DFT results

GGA-PBEsol gives hcp Zn (+2.25% (11-20) biaxial strain) (remark: without LO-TO splitting) a maximum zone-center phonon frequency (no LO-TO splitting) of 141 cm^-1. Experimentally, unstrained Zn (hcp, P63/mmc) has a highest zone-centre phonon of 4.57 THz (80 K, Γ3+ mode).

PBEsol+D3(BJ) predicts that hexagonal BaTl2 (#194) (remark: doubtful) has a N(E) within ~0.2 eV of EF of 0.179 states/eV per atom.

WC gives monoclinic LaYSc2O6 (#6) (at 4.5 gigapascals) an electron band mass of 1.02 m_e.

PET-OMAD-S+D3(BJ) (machine-learned potential) predicts that orthorhombic Ga2B3P5 (#44) (uniaxial strain ε = -2.4% along [001]) has a strain-induced change in total energy of 4.433 meV/atom and a uniaxial stress (+ tensile, − compressive) of -4.103 GPa.

LDA gives CuHFCl (R3m) (-1% biaxial strain in the (0001) plane) a calculated direct gap Eg,dir of 1.031 eV.

GGA-PBEsol predicts that rock-salt LiCl (#225) (+1.6% (110) biaxial strain) has a static dielectric constant of 12.7. Experimentally, unstrained LiCl (NaCl structure, Fm-3m) has a static permittivity of 11.89 (300 K, 500 Hz to 20 MHz).

CHGNet 0.3.0 (machine-learned potential) gives antifluorite K2Te (at 4 gigapascals) a V/N of 37.7 Å³/atom. When K2Te (Fm-3m) at ambient pressure is measured, the volume is 46.50 Å³/atom (diffraction).

MACE-MPA-0 (machine-learned potential) gives trigonal SrAl2TiO6 (#164) a bulk modulus B of 146 GPa.

PET-OMAD-S (machine-learned potential) gives orthorhombic Ti2NbCN2 (#44) a shear modulus (VRH average) of 162.0 GPa, a VRH Young's modulus of 402.1 GPa, a Poisson's ratio from the Hill-averaged bulk and shear moduli of 0.241, a speed of sound (longitudinal, polycrystalline) of 8.631 km s⁻¹, a transverse wave speed cT in a polycrystalline solid of 5.042 km s⁻¹ and a θD from elastic constants of 774.5 K.

PET-OMat-S (machine-learned potential) predicts that SrSnSe2 (R-3m) has a lowest zone-center optical phonon frequency (negative if imaginary) of 46.14 cm^-1.

PET-OMAD-S (machine-learned potential) gives Cu3Au-type Nb3Si (remark: doubtful: the cell is unstable against strain in DFT) a single-crystal elastic constant C11 of 146.0 GPa, a single-crystal elastic constant C12 of 194.0 GPa and a single-crystal elastic constant C44 of 110.5 GPa.

GGA-PBE gives Ti3VO8 (Cm) (-0.5% biaxial strain in the (001) plane) a V/N of 12.1 Å³/atom.